Simulation summary

- gamma-TeO₂, +1.5% biaxial strain in the (001) plane, other dimensions held: DFT (PBE) calculated Eg (direct) 3.136 eV; vs experiment: unstrained TeO2 (alpha-TeO2 (paratellurite), P41212): smallest direct gap = 3.79 eV (powder, diffuse reflectance spectroscopy)
- CuAgO₄ (space group Amm2): DFT (PBE) formation energy from the elements 0.2 eV/atom
- rutile (TiO₂), -0.5% biaxial strain in the (001) plane: GFN1-xTB (tight binding) lowest zone-center optical phonon frequency (negative if imaginary) -176.7 cm-1
- Re₃B (space group Cmcm), -0.5% biaxial strain in the (001) plane: r2SCAN meta-GGA lattice parameter a 2.886 Å, unit-cell edge length b 9.305 Å, unit-cell parameter c 7.321 Å, density 19.24 g/cm^3, average nearest-neighbor distance 2.222 Å, shortest B–neighbor distance in the first coordination shell 2.208 Å; vs experiment: Re3B (Cmcm): a = 2.89, b = 9.313, c = 7.258 Å (diffraction, on the paper's own axes); unstrained Re3B (orthorhombic, Cmcm): density = 19.36 g/cm³ (theoretical density)
- L11 CuPt (space group R3̄m), +2% biaxial strain in the (0001) plane: DFT (PBE) out-of-plane strain normal to (0001) -1.709 %
- Zn₅S₄Te (space group I4̄m2), -4.5% biaxial strain in the (001) plane, other dimensions held: DFT (PBE) calculated E_gap 1.2 eV
- NiFeZnO₄ (space group Imma), +1% biaxial strain in the (100) plane: HSEsol largest on-site spin moment 1.867 μB
- Pt₄TiTe₆Se₄ (space group P3m1): vdW-DF-cx D(E) averaged from about 0.4 eV below to about 0.4 eV above EF 0.387 states/eV per atom
- MoTiN (space group P3m1): PW91 calculated E_gap 0.0 eV
- Sn₄Au₄Eu₃ (space group I4̄3m): PBE+U calculated E_CBM − E_VBM over the mesh k-points only (may exceed the true Eg, taken as 0 if below 0.1 eV) 0.00 eV
- InS (space group C2/m): PET-OMat-S (machine-learned potential) (remark: doubtful: it includes the strain energy of another functional's geometry) E − E(P63/mmc) 37.70 meV/atom
- HfSiO4 (space group F-43m): SevenNet-0 (machine-learned potential) compression modulus 116 GPa